First-principles data

Q: What does DFT (PBEsol) give for VPt3 in Pm-3m (-3% uniaxial strain along [001])?
A: The net moment is 0.32 μB per atom.
Measurements on unstrained VPt3 (Pm-3m) find a saturation moment per atom of 0.025 μB (4.2 K, high-field magnetization to 150 kOe).